Simulation summary

crystal	space group	case	theory	remark	result	measured
SrRuCdH6	R3m, No. 160	-	HSE06	-	lattice parameter a 4.964 angstrom; length of lattice vector c 14.13 angstrom; ρ 5.073 g/cm^3; average nearest-neighbor distance 1.840 angstrom	-
Ca4AsSbO	I4mm	-	r²SCAN	-	lattice parameter a 4.593 angstrom; length of lattice vector c 16.13 angstrom; ρ 3.641 g/cm^3; average nearest-neighbor distance 2.621 angstrom	-
Hf3S4Se2	P31m, No. 157	-	HSE06+D3	-	lattice parameter a 6.327 angstrom; length of lattice vector c 6.147 angstrom; ρ 6.402 g/cm^3; average nearest-neighbor distance 2.558 angstrom; average distance from Hf to its 6 nearest neighbors 2.574 angstrom	-
GeSi2	P-3m1	at 0.5 GPa	r²SCAN	-	lattice parameter a 3.888 angstrom; length of lattice vector c 9.517 angstrom; ρ 3.433 g/cm^3; average nearest-neighbor distance 2.365 angstrom; distance from germanium to the closest atom in its first coordination shell 2.387 angstrom; maximum distance from Ge to its first-shell neighbors 2.401 angstrom	-
Sc3CoIn2	P4/mmm, No. 123	-	PBEsol	-	lattice parameter a 3.200 angstrom; length of lattice vector c 11.30 angstrom; ρ 6.074 g/cm^3; average nearest-neighbor distance 2.882 angstrom	-
barium dioxide	Cmcm, No. 63	ε_[010] = -1.2%, uniaxial	PBEsol	doubtful	lattice parameter a 6.037 angstrom; unit cell dimension b 7.627 angstrom; average transverse strain 0.339 %	-
SnPtS2TeSe	C2/m, No. 12	ε_[010] = -1.2%, uniaxial	r²SCAN+D3(BJ)	-	lattice parameter a 11.96 angstrom; unit cell dimension b 7.463 angstrom; length of lattice vector c 8.588 angstrom; ρ 6.713 g/cm^3; average nearest-neighbor distance 2.498 angstrom; distance from sulfur to the closest atom in its first coordination shell 2.398 angstrom	-
LaCo2B2	I4/mmm, No. 139	-	r²SCAN	-	lattice parameter a 3.580 angstrom; length of lattice vector c 10.29 angstrom; ρ 7.010 g/cm^3; average nearest-neighbor distance 2.193 angstrom; distance from cobalt to the closest atom in its first coordination shell 1.973 angstrom; maximum distance from Co to its first-shell neighbors 1.973 angstrom	a = 3.61, c = 10.2 Å (polycrystal, powder X-ray diffraction)
GaAlB2N4	R3m, No. 160	+1% equibiaxial strain in (0001)	r²SCAN	-	lattice parameter a 2.896 angstrom; length of lattice vector c 28.22 angstrom; ρ 4.238 g/cm^3; average nearest-neighbor distance 1.667 angstrom; distance from boron to the closest atom in its first coordination shell 1.512 angstrom; maximum distance from B to its first-shell neighbors 1.520 angstrom	-
LaHBrI	R3m, No. 160	at 1 gigapascals	HSE06+D3	-	lattice parameter a 4.122 angstrom; length of lattice vector c 21.87 angstrom; ρ 5.366 g/cm^3; average nearest-neighbor distance 2.753 angstrom; distance from lanthanum to the closest atom in its first coordination shell 2.380 angstrom; maximum distance from La to its first-shell neighbors 2.380 angstrom	-
SrGa2B2N	I4/mmm, No. 139	at 5 gigapascals	r²SCAN	-	lattice parameter a 3.753 angstrom; length of lattice vector c 10.98 angstrom; ρ 5.638 g/cm^3; average nearest-neighbor distance 1.916 angstrom; mean Ga-site bond distance (CN = 4) 2.302 angstrom	-
CoIrGe2	Pmn21, No. 31	ε_[010] = +2%, uniaxial	r²SCAN	-	lattice parameter a 3.390 angstrom; unit cell dimension b 5.503 angstrom; length of lattice vector c 6.187 angstrom; ρ 11.41 g/cm^3; average nearest-neighbor distance 2.401 angstrom; distance from iridium to the closest atom in its first coordination shell 2.407 angstrom	-